| Formula | Space group | experimental value | Functional | Theoretical Eg^dir [eV] |
|---|---|---|---|---|
| zinc germanium dinitride | R-3m | ZnGeN2 (Pna21): band gap 3.2 eV (powder, diffuse reflectance at room temperature) | HSE06@PBE | 2.200 |